- ordered HfS1.5Se0.5 (P3m1, #156), -1.5% biaxial strain in the (0001) plane: HSE calculated largest gap near E_F 0.944 eV, calculated gap between the highest occupied and lowest unoccupied levels 0.944 eV
- Na2TaNbO6 (R3): GGA-PBE average volume per atom 12.3 Å^3/atom
- rock salt LaAs, (001)-oriented surface, film thickness 15.5 Å: PBE+SOC (remark: doubtful: so small a gap may close between the k-points) calculated VBM–CBM gap 0.02 eV
- Hf2ZrCN2 (P-3m1, #164), (10-10)-oriented surface, film thickness 11.3 Å: GGA-PBEsol electron work function 3.41 eV
- AuCuAl2 (P2_1/m, #11): GGA-PBEsol ΔH_f -0.27 eV atom⁻¹
- Ge2BiSbTe5 (Cm, #8), (010)-oriented surface, film thickness 6.2 Å: HSE (remark: doubtful: differences from other cells or methods may come from unequal k-meshes, smearings or other settings) calculated E_g (direct) 1.119 eV
- PtNiGeSi (Pmn2_1, #31), (100)-oriented surface, film thickness 3.6 Å: PET-OMat-S (machine-learned potential) surface energy 1.03 J/m²
- ordered Ga0.25Al0.75P0.25As0.75 (R3m, #160): GGA-PBE calculated E_g (direct) 1.261 eV
- RbAsF6 (R-3, #148): LAK calculated E_g (direct) 6.603 eV
- Cs2AuCuO2 (C2/m, #12), (010)-oriented surface, film thickness 11.6 Å: MACE-MPA-0 (machine-learned potential) surface energy 0.19 J/m²
- WMoTe4 (C2/m): PBE+D3(BJ) (remark: doubtful) CBM effective mass 0.42 mₑ
- LiSbSe2 (P2_1/m, #11): r²SCAN average volume per atom 24.7 Å^3/atom
- Mo2WVS8 (Pmm2): PET-OMAD-S (machine-learned potential) (remark: doubtful: it includes the strain energy of another functional's geometry) E_mix (ref. W3VS8 and Mo3VS8, both Pmm2) -1.226 meV per atom
- LiSrSb (Pnma, #62), Si on the Sb site, 1 of 8 replaced: r²SCAN lattice parameter a 8.000 Å, cell length b 4.826 Å, lattice parameter c 8.438 Å, doped-site bond distance d_avg, averaged over the 10 nearest neighbours 3.182 Å, volume change per atom -1.659 %
- YCu (Pm-3m, #221), (110)-oriented surface, film thickness 7.3 Å: GGA-PBEsol surface energy 1.23 J/m²
- Ge2Bi2Se2Te3 (Cm, #8): HSE06@PBE (remark: doubtful: the k-points may have missed a band edge, or a crossing of bands) calculated VBM–CBM gap 0.38 eV
- NiAl4 (R-3m, #166), neutral missing Al atom (3-fold site), 35-atom supercell, Al-rich conditions: GGA-PBE formation energy E_f 1.49 eV
- ordered Ge0.5Si0.5C (R3m, #160), neutral interstitial C, periodic cell with 28 atoms: GGA-PBEsol net spin magnetization integrated over the cell 2 μB, largest on-site spin moment 0.350 μB
- zinc-blende CuCl (F-43m), (110) surface, 16.8 Å film: r²SCAN (remark: doubtful: the cells may differ in a second way, such as a distortion that only some of them made, so their differences needn't come from the stated change) conduction band minimum below the vacuum level 3.87 eV
- TiO2 (Fd-3m, #227), Ga on the Ti site, 1 of 8 replaced: GGA-PBEsol net spin magnetization integrated over the cell 0.949 μB, largest on-site spin moment 0.063 μB
- ordered Hf0.8Ti0.2N (I4/mmm, #139): PET-MAD-S 1.6 (machine-learned potential) lowest zone-center optical phonon frequency (negative if imaginary) 69.79 1/cm
- Ge: GGA-PBE polycrystalline Poisson's ratio ν (Hill average) 0.204, polycrystalline P-wave velocity 4.870 km s⁻¹, shear sound speed (polycrystalline) 2.968 km s⁻¹, elastic-constant Debye temperature T_D 338.5 K [measured: Poisson's ratio 0.207 (isotropic average of measured elastic constants), longitudinal speed of sound 5400 m/s, transverse speed of sound 3.18 km/s (298 K, quasi-isotropic), Debye temperature 374 K]
- B4 MgO, (11-20)-oriented surface, film thickness 6.6 Å: GGA-PBEsol (remark: doubtful: it includes the strain energy of another functional's geometry) surface energy 1.47 J/m² [measured: MgO (Fm-3m): surface energy 1.2 J/m² (single crystal, solid-vapour)]
- MoB4 (Immm, #71), (110)-oriented surface, film thickness 10.1 Å: LDA (VWN) DOS within ~0.2 eV of E_F 0.243 states/eV per atom